## GeO2 in I-4m2, (100) biaxial strain, ε = +1%
HSE06@PBE results
calculated smallest direct gap: 5.198 eV
experiment: unstrained GeO2 (rutile, P42/mnm): band gap 4.68 eV (10 K, optical absorption)

## TaSbO5 in Pm
DFT (r2SCAN) results
calculated smallest direct gap: 2.610 eV

## In3Cu4ScO8 in C2/m, (001) biaxial strain, ε = +0.8%
DFT (PBEsol) results
calculated smallest direct gap: 0.609 eV

## ScGaCu2O4 in P-3m1, in the Cu2GaAlO4 lattice
WC results
calculated smallest direct gap: 1.923 eV

## wurtzite MgTe in P6_3mc
HSEsol results
calculated smallest direct gap: 3.170 eV
experiment: band gap 3.49 eV (β, wurtzite, direct)

## ZnBi2TiO6 in P4mm
hybrid DFT (HSE06) results
calculated smallest direct gap: 3.719 eV

## Zr3HfO8 in P-42m, (110) biaxial strain, ε = -3%
hybrid DFT (HSE06) results
calculated smallest direct gap: 5.753 eV

## Sn4AsF4Cl in Cm, (010) biaxial strain, ε = +1%
HSE06@PBE results
calculated smallest direct gap: 1.089 eV